{"compound": "orthorhombic hafnium disulfide (HfS2)", "space_group": "Pnma", "system": "temperature: 300, mass of: Hf, mass: 47.9", "method": "Boltzmann equation in r2SCAN, with Hf's mass set to 47.9", "Tr(κ_ph)/3 at T = 300 K from the phonon Boltzmann equation at the r2SCAN level, with one atomic species assigned a different mass [W/m·K]": 3.33, "largest principal value of the r2SCAN BTE lattice thermal conductivity tensor at 300 K with the mass of one element artificially altered [W/m·K]": 4.30, "κ_lat along the lowest-conductivity axis (T = 300 K, BTE, r²SCAN, mass of one atomic species changed) [W/m·K]": 2.47, "r2SCAN-BTE phonon thermal conductivity anisotropy factor (highest/lowest direction) at 300 K after changing the atomic mass of one element": 1.74, "isotopically pure average lattice thermal conductivity at 300 K (r2SCAN, BTE, one element's mass changed) [W/m·K]": 3.34, "average phonon linewidth-to-frequency ratio at 300 K from the r2SCAN Boltzmann transport equation with the mass of one element modified [%]": 2.80}
{"compound": "cubic Pd3Bi2S2", "space_group": "I213", "method": "r2SCAN+rVV10, from the Fermi surface", "average plasma frequency [eV]": 3.45}
{"compound": "Lu2WO6", "space_group": "P42/mnm", "method": "r²SCAN", "bulk modulus K [GPa]": 188}
{"compound": "spinel Cu2GeO4", "space_group": "I41/amd", "method": "HSE06", "highest zone-centre vibrational wavenumber from HSE06, excluding the LO shift [cm⁻¹]": 815, "HSE06 integrated intensity of the strongest infrared band [km/mol per formula unit]": 1686, "HSE06 total integrated infrared absorption intensity per unit volume [km/mol per Å³]": 52.55, "fraction of the total IR intensity in the strongest line (HSE06) [%]": 42, "ν (strongest IR line, HSE06) [cm⁻¹]": 698}
{"compound": "corundum (alumina)", "method": "r2SCAN, Reuss's bound at 300 K", "B_R (300 K, r2SCAN) [GPa]": 246.8, "experiment": "bulk modulus = 254 GPa"}
{"compound": "orthorhombic TiGaSi", "space_group": "Cmcm", "system": "gap: HSE06, wavelength: 365, period: 100, width: 30, height: 150", "method": "PBEsol, with independent particles", "365 nm refractive index (RI) of the film": 3.33, "film extinction coefficient at 365 nm": 2.88}
{"compound": "monoclinic La2BiO5", "space_group": "P21/c", "method": "r²SCAN", "V/N [Å³ per atom]": 16}
{"compound": "Sc2SiCl2", "space_group": "R-3m", "method": "r2SCAN+D4", "rigidity modulus [GPa]": 14, "tensile modulus [GPa]": 36}
{"compound": "monoclinic Pb2TeBr2", "space_group": "C2/m", "method": "HSEsol", "heat of formation [eV per atom]": -0.7}
{"compound": "NaSbTe2", "space_group": "R-3m", "method": "HSE06+D3", "heat of formation [eV per atom]": -0.5}
{"compound": "pyrite-type zinc diselenide", "space_group": "Pa-3", "method": "Slack's formula on r2SCAN's elastic constants", "lattice thermal conductivity estimated with the Slack equation at 300 K [W/m·K]": 2.5}
{"compound": "Li2CdTiO4", "space_group": "I-42m", "method": "HSEsol", "net spin moment [μB per atom]": 0.0}
{"compound": "Sc2AsSe", "space_group": "I41/amd", "method": "r2SCAN, from the optical spectrum", "plasma frequency ω_p of the free electrons [eV]": 4.36}
{"compound": "Bi2Te", "space_group": "P-3m1", "system": "gap: HSE06, wavelength: 193, period: 100, width: 30, height: 150", "method": "r2SCAN, with independent particles", "193 nm refractive index (RI) of the film": 1.28, "film extinction coefficient at 193 nm": 1.15}
{"compound": "trigonal CBTS (BaCu2SnS4)", "space_group": "P3121", "method": "HSE06 with spin-orbit coupling where it matters, over all directions", "CBM effective mass [m0]": 0.23}
{"compound": "orthorhombic Sc2HfN3", "space_group": "Immm", "method": "r²SCAN", "absolute reflectance anisotropy between polarizations at 633 nm [points]": 6, "color coordinate difference a* − b*": 67.2}
{"compound": "rhombohedral InGaAsP", "space_group": "R3m", "method": "HSE06", "V/N [Å³ per atom]": 24}
{"compound": "orthorhombic Ba(BF4)F", "space_group": "Pmn21", "method": "r²SCAN", "heat of formation [eV per atom]": -3.7}
{"compound": "Zr4SiN2", "space_group": "Cmcm", "method": "r²SCAN", "bulk modulus K [GPa]": 185}
{"compound": "L10 PdZn", "space_group": "P4/mmm", "method": "r²SCAN", "rigidity modulus [GPa]": 61, "tensile modulus [GPa]": 162}
{"compound": "tetragonal BeCdSn2P4", "space_group": "I-4", "method": "r2SCANh", "V/N [Å³ per atom]": 22}
{"compound": "tetragonal LaSnO", "space_group": "P4/nmm", "method": "Boltzmann equation in r2SCAN+rVV10", "relative coherence contribution to the lattice thermal conductivity at 300 K (dispersion-corrected r2SCAN) [%]": 3.02, "r2SCAN+vdW average phonon linewidth-to-frequency ratio at 300 K [%]": 4.1}
{"compound": "hexagonal aluminum antimonide (AlSb)", "space_group": "P63/mmc", "method": "r2SCAN+rVV10", "volumetric mass density [g cm⁻³]": 5.34, "E_hull (compound itself excluded from the hull) [meV atom⁻¹]": 248, "atomisation energy per atom [eV per atom]": 3.26, "total density of states (TDOS) at E_F [per eV per atom]": 0.32, "experiment": "AlSb (cubic, F-43m): density = 4.26 g/cm³ (298 K); AlSb (zincblende, F-43m): cohesive energy = 165 kcal/mol"}
{"compound": "cubic ScNbRu2", "space_group": "Fm-3m", "method": "r²SCAN", "volumetric mass density [g cm⁻³]": 8.87, "E_hull (compound itself excluded from the hull) [meV atom⁻¹]": -45, "atomisation energy per atom [eV per atom]": 6.36, "total density of states (TDOS) at E_F [per eV per atom]": 0.13}
{"compound": "chalcopyrite CuGaS2", "space_group": "I-42d", "method": "r2SCAN0", "V/N [Å³ per atom]": 19, "experiment": "volume = 18.72 Å³/atom (diffraction)"}
{"compound": "orthorhombic Hg3SeS2", "space_group": "Fdd2", "method": "HSE06", "calculated E_g [eV]": 0.2}
{"compound": "tetragonal Ba4Nb3O10", "space_group": "I4/mmm", "method": "phonons alone in r2SCAN, at 300 K", "r2SCAN electron mean free path at 300 K, including any spin-orbit correction [nm]": 10.8, "phonon contribution to the electrical resistivity at 300 K at the r2SCAN level, with any spin-orbit coupling (SOC) correction included [uOhm cm]": 20.18}
{"compound": "orthorhombic MgGaO(BO3)", "space_group": "Pnma", "method": "r2SCAN+rVV10", "heat of formation [eV per atom]": -2.6}
{"compound": "Mg4CdTe5", "space_group": "P3m1", "system": "(11-21) surface", "method": "r2SCAN+rVV10", "surface energy γ [J/m²]": 0.5}
{"compound": "trigonal Pd3Te4", "space_group": "P-3m1", "method": "r2SCAN+rVV10", "bulk modulus K [GPa]": 86}
{"compound": "tetragonal ZnBeSe2", "space_group": "I-42d", "method": "r²SCAN", "volumetric mass density [g cm⁻³]": 4.87, "E_hull (compound itself excluded from the hull) [meV atom⁻¹]": 10, "atomisation energy per atom [eV per atom]": 3.47}
{"compound": "monoclinic ordered Ba0.2Sr0.8O", "space_group": "C2/m", "method": "PBE0", "static k value": 22}